First-principles data

r2SCAN+D3(BJ) gives SnHgSe3 (#156) (+2.4% uniaxial strain along [11-20]) a computed band-gap energy of 0.0 eV.
r²SCAN predicts that Ca4PSbO (#63) (Amm2 order with 78% unlike pairs) has a hole eff. mass (directional harmonic avg.) of 0.334 m₀.
r²SCAN predicts that NbTaCN (#123) has a cell length a of 3.137 angstrom, a c-axis length of 4.448 angstrom, a theoretical density of 11.38 g/cm3, a mean nearest-neighbour distance of 2.218 angstrom, a smallest first-neighbour distance of niobium of 2.218 angstrom and a longest Nb bond length in the first coordination shell of 2.224 angstrom.
GGA-PBEsol gives w-BN (-1.5% biaxial strain in the (0001) plane) (remark: without LO-TO splitting) a maximum zone-center phonon frequency (no LO-TO splitting) of 1137 cm⁻¹. As measured, unstrained BN (hexagonal, P63/mmc) has a highest zone-centre phonon of 1370 cm⁻¹ (Lorentz oscillator parameters from literature infrared data).
GGA-PBE predicts that C15 Zn2Mg (-2% biaxial strain in the (001) plane) has a volume of 16 Å^3/atom. As measured, unstrained Zn2Mg (P63/mmc) has a volume of 16.23 Å³/atom (diffraction).
mBJ gives PbSc2B2S7 (R32) an effective mass of electrons of 2.46 m₀.
LDA predicts that a sheet of BiCl3 (-0.8% uniaxial strain in its plane, at right angles to a shortest lattice vector) has a CBM depth below vacuum of 4.5 eV.
SCAN gives Ge8Se3Te5 (#8) a computed direct band gap of 0.492 eV.
PBE+D3(BJ) gives AsPS3 (C2/m) a volume of 19 Å^3/atom.
PET-OMat-S (machine-learned potential) gives Pb2MgSSe2 (#164) a lowest q = 0 optical phonon frequency ν_opt (minus sign if imaginary) of 43.67 cm⁻¹.
GGA-PBEsol gives rutile TiO2 (P42/mnm) (-2% biaxial strain in the (001) plane) a volume of 10 Å^3/atom. In experiments on unstrained TiO2 (P42/mnm), the volume is 10.41 Å³/atom (diffraction).
GGA-PBE gives NiCoIrTa (#47) a formation energy of -0.4 eV per atom.
rigid-ion Morse (force field) gives Zn2MgO3 (#146) (+1.6% biaxial strain in the (0001) plane) an E_strained − E_unstrained of 2.636 meV per atom and an average in-plane stress (tensile positive) of 2.101 GPa.
WC gives HfTiCN (#123) a N(E) within ~0.2 eV of EF of 0.293 states/eV per atom and a mean Fermi velocity ⟨vF⟩ of 6.705 10⁵ m/s.
MACE-MPA-0 (machine-learned potential) gives GaAlIn2O6 (#146) a formation energy of -2.1 eV per atom.
PET-OMat-S (machine-learned potential) predicts that GaAl3Se4 (#97) (at 3 GPa) has a volume of 22 Å^3/atom.
optB88-vdW predicts that In2AsSb (P3m1) has a volume of 33 Å^3/atom.
GGA-PBE gives NbAlTe2 (#164) a formation energy of -0.1 eV per atom.
GGA-PBE gives antiperovskite MgCNi3 (-0.8% uniaxial strain along [001]) a theoretical density of 6.354 g/cm3, a mean nearest-neighbour distance of 2.062 angstrom, a smallest first-neighbour distance of nickel of 1.895 angstrom, a longest Ni bond length in the first coordination shell of 1.914 angstrom and a ⟨ε⊥⟩ of 0.200 %.
GFN1-xTB (tight binding) gives zinc-blende GaN (at 2 GPa) a volume of 13 Å^3/atom. In experiments on GaN (P63mc) at ambient pressure, the volume is 11.52 Å³/atom (diffraction).
PBE0@PBE predicts that a sheet of Mo2SSe3 (+1.5% biaxial strain in its plane) (remark: doubtful) has an ionization energy of 6.2 eV.
PBE+D3(BJ) predicts that InAl3P4 (#215) (-1% uniaxial strain along [001]) has a volume of 22 Å^3/atom.
PBE+D3(BJ) gives Sn4S4SeTe3 (Pm) a formation energy of -0.2 eV per atom.
PW91 predicts that a sheet of ZrSeTe (-1% biaxial strain in its plane) has a N(E) within ~0.2 eV of EF of 0.253 states/eV per atom.